Simulation summary

- Ba2Sn3O8 [C2/m]: vdW-DF-cx mean atomic volume 16.2 Å³/atom
- MoAgGa2 [P4/mmm]: PBEsol mean atomic volume 15.1 Å³/atom
- La2Y2O4TeSe [Amm2], ε_biax = +1% in the (001) plane: MACE-MPA-0+D3(BJ) (machine-learned potential) mean atomic volume 19.7 Å³/atom
- PdCo8 [I4/mmm], ε_biax = +3% in the (001) plane: HSEsol (remark: doubtful: the cells may be in different spin or electronic states, so their differences needn't come from the stated change) mean atomic volume 11.8 Å³/atom
- CaMgAsCl [R-3m], at 1.5 GPa: r²SCAN+D3(BJ) mean atomic volume 23.2 Å³/atom
- Ti2Nb4N3 [Cm]: mBEEF mean atomic volume 12.8 Å³/atom
- hafnium oxide (HfO2) [P-3m1]: HSE06+D3(BJ) mean atomic volume 13.6 Å³/atom; vs observed: HfO2 (P21/c): volume 11.53 Å³/atom (diffraction)
- LaMgGa2Al [I-4m2]: PBEsol mean atomic volume 20.9 Å³/atom